Simulation summary

PBE+U predicts that LuNiP in F-43m has a VRH shear modulus G of 46.51 GPa, an E_Hill of 123.3 GPa, a c11 of 199.9 GPa, a c12 of 76.55 GPa and a c44 of 38.46 GPa.

PET-OMat-S (machine-learned potential) predicts that Co7Pd3 in P3m1 has a VRH shear modulus G of 79.67 GPa, an E_Hill of 208.2 GPa, a c11 of 301.3 GPa, a c12 of 137.2 GPa, a c13 of 106.8 GPa and a c33 of 311.9 GPa.

MACE-MPA-0 (machine-learned potential) gives K3Mo2OBr10 in I4/mmm a VRH shear modulus G of 3.83 GPa, an E_Hill of 10.36 GPa, a c11 of 17.24 GPa, a c12 of 5.17 GPa, a c13 of 10.67 GPa and a c33 of 22.22 GPa.

PET-OMat-S (machine-learned potential) gives Li2PbSrH6 in P4/mmm a VRH shear modulus G of 34.31 GPa, an E_Hill of 82.27 GPa, a c11 of 96.51 GPa, a c12 of 20.17 GPa, a c13 of 20.82 GPa and a c33 of 93.20 GPa.

AM05 predicts that cubic titanium(IV) oxide in Fm-3m has a VRH shear modulus G of 88.93 GPa, an E_Hill of 240.2 GPa, a c11 of 634.9 GPa, a c12 of 83.41 GPa and a c44 of 31.44 GPa. Measurements on TiO2 (rutile, P42/mnm) find a Young's modulus of 293 GPa. Measurements on TiO2 (tetragonal) find a shear modulus of 113 GPa (polycrystal, 293 K).

PET-MAD-S 1.6 (machine-learned potential) predicts that Ti4CN3 in Pmmm has a VRH shear modulus G of 164.3 GPa, an E_Hill of 404.9 GPa, an isotropic Poisson ratio (VRH) of 0.232, a speed of sound (longitudinal, polycrystalline) of 9.480 km s⁻¹, a speed of sound (shear waves, polycrystal) of 5.599 km s⁻¹ and a ΘD (elastic) of 865.3 K.

PET-MAD-S 1.6 (machine-learned potential) predicts that hexagonal zinc telluride in P6_3mc has a VRH shear modulus G of 24.05 GPa, an E_Hill of 61.63 GPa, a c11 of 81.39 GPa, a c12 of 33.20 GPa, a c13 of 24.53 GPa and a c33 of 95.07 GPa. Experimentally, ZnTe (F-43m) has a shear modulus of 23.4 GPa and a Young's modulus of 61.1 GPa.

SevenNet-0 (machine-learned potential) predicts that ordered Ge0.3Si0.7 in Cm has a VRH shear modulus G of 37.64 GPa, an E_Hill of 97.28 GPa, an isotropic Poisson ratio (VRH) of 0.292, a Vickers hardness (empirical model) of 5.684 GPa, a speed of sound (longitudinal, polycrystalline) of 6.298 km s⁻¹ and a speed of sound (shear waves, polycrystal) of 3.413 km s⁻¹.